## hexagonal Li$_3$As (trilithium arsenide) (P6$_3$/mmc, #194)
PET-OMAD-S (machine-learned potential) results
volume: 16 Å³/atom
experiment: volume 16.27 Å³/atom (diffraction)

## tetragonal Co$_2$Ti$_9$P$_4$ (P4/mbm, #127)
DFT (PBE) results
volume: 14 Å³/atom

## monoclinic ordered CoGe$_{0.125}$Si$_{0.875}$ (Pm, #6)
PET-OMat-S (machine-learned potential) results
volume: 12 Å³/atom

## zinc-blende gallium mononitride, at 1.5 GPa
GFN1-xTB (tight binding) results
volume: 13 Å³/atom
experiment: GaN (P63mc) at ambient pressure: volume 11.52 Å³/atom (diffraction)

## vanadium aluminium carbide MAX phase (P6$_3$/mmc, #194)
PET-OMat-S (machine-learned potential) results
volume: 12 Å³/atom

## 1T-hafnium(IV) selenide (P-3m1, #164), -1.5% biaxial strain in the (0001) plane
DFT (LDA) results
volume: 23 Å³/atom

## tetragonal Sn$_2$Ag (I4/mmm, #139)
RPBE results
volume: 25 Å³/atom

## tetragonal TiNbO$_4$ (P4/mmm, #123)
MACE-MPA-0 (machine-learned potential) results
volume: 10 Å³/atom